DFT results

ScPt$_2$In intermetallic [Fm$\bar{3}$m] | DFT-r2SCAN | density: 13.02 g/cm³ | cohesive energy: 5.44 eV/atom | states at Fermi level: 0.428 per eV per atom
Ni$_3$BeSi$_4$ (nickel beryllium silicide) [R$\bar{3}$m] | DFT-r2SCAN | density: 5.22 g/cm³ | energy above competing phases: -6 meV/atom | cohesive energy: 4.99 eV/atom | states at Fermi level: 0.17 per eV per atom
Zr$_2$BeSiTe [P$\bar{6}$m2] | DFT-r2SCAN | magnetic moment: 0.0 μB per atom
Cu$_3$TiTa$_3$O$_{11}$ (copper titanium tantalum oxide) [C2] | DFT-r2SCAN | shear modulus: 65 GPa | Young's modulus: 177 GPa
Ca4FeO5 [C2/m] | r2SCAN+U | calculated least direct gap: 2.30 eV
Gd$_2$CuTiO$_6$ (gadolinium copper titanium oxide) [P2$_1$/m] | HSE06, on the structure from r2SCAN+U, of the electrons alone, at long wavelengths | refractive index: 2.202 | birefringence: 0.074
CoPtO$_3$ (cobalt platinum oxide) [R$\bar{3}$] | DFT-r2SCAN | volume: 11 Å³ per atom
Nb$_3$Cu intermetallic [Pm$\bar{3}$n] | DFT-r2SCAN | shear modulus: 72 GPa | Young's modulus: 190 GPa
CdGa$_4$ON$_4$ [P3m1] | DFT-r2SCAN | electronic permittivity by r2SCAN: 5.64
Sr$_2$AgZn$_2$V$_3$O$_{12}$ [I4$_1$/acd] | DFT-r2SCAN | calculated least direct gap: 2.58 eV
InSbSe$_3$ [C2/m] | DFT-HSE06 | calculated least direct gap: 1.42 eV; vs experiment: InSbSe3 (Pnma): band gap = 0.92 eV (optical measurement)
PtTe$_5$ (platinum telluride) [P2$_1$/m], (103) facet | DFT-r2SCAN | surface energy: 0.1 J/m²